First-principles data

PBEsol run on NiPt [R-3m] finished: magnetic moment = 0.49 μ_B/atom; vs measured: NiPt (disordered, Fm-3m): saturation moment per atom 0.25 μB (disordered, vibrating sample magnetometer)
optB88-vdW run on RhPd2Ni [Pmm2] finished: magnetic moment = 0.42 μ_B/atom
RPBE run on MnCoNiAl [P4mm], +2.25% shear strain between [110] and [001] finished: magnetic moment = 1.15 μ_B/atom; vs measured: unstrained MnCoNiAl (alloy, Pm-3m): saturation moment per atom 1.17 μB (0 K, VSM at 1.5 T)
SCAN run on Co3Cu [P-3m1] finished: magnetic moment = 1.31 μ_B/atom